Benchmark for Eu2IrGa3 (P63/mmc)

Volume. Calculations give 20.9 Å³/atom with PBE+U and 19.82 Å³/atom with r²SCAN. In the lab it is 20.23 Å³/atom (293 K, diffraction).

Lattice constant c. Calculations give 8.791 Å with PBE+U. Experiment gives 8.691 Å (293 K, Guinier X-ray powder diffraction).

Lattice constant a. Calculations give 5.74 Å with PBE+U. Measurements give 5.678 Å (293 K, diffraction).

Band gap. Calculations give 0.00 eV with r²SCAN. Experiment gives 0 eV (metallic, no gap).